DFT results

bismuth sulfochloride (P2₁/m) by HSE06+D3 => calculated electronic band gap 2.29 eV; vs experimental value: BiSCl (SbSI type, Pnma): band gap 1.89 eV
Cd₄Zn₂Se₂Te₃S (P1), +2% (100) biaxial strain, out-of-plane dimension fixed by GLLB-SC => calculated electronic band gap 1.36 eV
Mg₂Zr₂Hg (I4/mmm) by HSE12 => calculated electronic band gap 0.00 eV
Zn₂NiSi (P6₃/mmc) by DFT-LDA => calculated electronic band gap 0.00 eV
TiMoN₂ (I4₁/amd) by r²SCAN+rVV10 => calculated electronic band gap 0.00 eV
AlBN₂ (P4̄m2) by HSE06 hybrid DFT => calculated electronic band gap 4.40 eV
Rb₂ZnO₂ (Ibam), same cell size and shape as K₂ZnO₂ by HSE06 hybrid DFT => calculated electronic band gap 4.18 eV
Sc₂AsN (P4/mmm) by DFT (PBEsol) => calculated electronic band gap 0.00 eV
La₂PdSi (Amm2) by HSE06 hybrid DFT => calculated electronic band gap 0.00 eV
CsMgAgS₂ (Cmme), +3% (010) biaxial strain, out-of-plane dimension fixed by HISS+SOC => calculated electronic band gap 3.80 eV
anti-K2NiF4-type Ca₄Sb₂O by r²SCAN0 => calculated electronic band gap 2.48 eV
TiMoCN (P4mm), same cell size and shape as TiNbCN by HSE06 hybrid DFT => calculated electronic band gap 0.00 eV
SrVF6 (R-3m) by DFT (PBEsol) (remark: doubtful: the gap is so narrow that the bands may be crossed or inverted) => calculated electronic band gap 0.03 eV
MnNbVO₆ (P1), same cell size and shape as CuNbVO₆ by HSE06 hybrid DFT => calculated electronic band gap 2.16 eV
Zn₂SnGeN₄ (Pc) by TM => calculated electronic band gap 0.98 eV
fluorite ceria by optPBE-vdW => calculated electronic band gap 1.80 eV; vs experimental value: band gap 3.2 eV (approximate value)
Ta₅MoCN₅ (P3m1) by HSE06 hybrid DFT => calculated electronic band gap 0.00 eV
Sc₂WN₄ (Fddd) by DFT (PBEsol) => calculated electronic band gap 0.60 eV
Ta₂WRu₂ (I4mm) by mBEEF => calculated electronic band gap 0.00 eV
B2 iron monosilicide, under an applied pressure of 12 GPa by r2SCAN meta-GGA => calculated electronic band gap 0.00 eV; vs experimental value: FeSi (B20 cubic chiral, P213) at ambient pressure: band gap 0.06 eV (single crystal, electrical resistivity)
VPd (P4/nmm), same cell size and shape as TaPd by HSE06 hybrid DFT => calculated electronic band gap 0.00 eV
calcium peroxide (C2/c), -1.5% (001) biaxial strain by HSE06 hybrid DFT => calculated electronic band gap 5.21 eV
RhPtNi₂Ge₂ (P4mm) by DFT-LDA => calculated electronic band gap 0.00 eV
NiAgAl (Cmcm), same cell size and shape as NiCuAl by HSE06 hybrid DFT => calculated electronic band gap 0.00 eV